Simulation summary

Crystal  Space group  Functional  Remark  Average volume per atom [Å3/atom]  observed
ZnCd₃SSeTe₂  Pmm2  MACE-MPA-0 (machine-learned potential)  -  30.5  -
Ti2Mo2CN  I-4m2  DFT (PBEsol)  -  12.4  -
α-cristobalite GeO$_2$  -  DFT (PBEsol)  -  14.9  GeO2 (P42/mnm): volume 9.22 Å³/atom (diffraction)
simple cubic Se  -  AM05  -  21.6  Se (P21/c): volume 28.47 Å³/atom (173 K, diffraction)
RbNiCl3  P63/mmc  r2SCAN+rVV10  -  24.0  volume 24.74 Å³/atom (diffraction)
tetragonal FeCl$_2$  P4$_2$/mnm  DFT (PBE)  not the ground state  21.1  FeCl2 (R-3m): volume 21.91 Å³/atom (diffraction)
rhombohedral Cs$_4$NaLiGa$_2$Cl$_{12}$  R3m  DFT (PBEsol)  -  26.8  -
In2Ga2PSb3  C2  PET-MAD-S 1.6+D3(BJ) (machine-learned potential)  -  28.8  -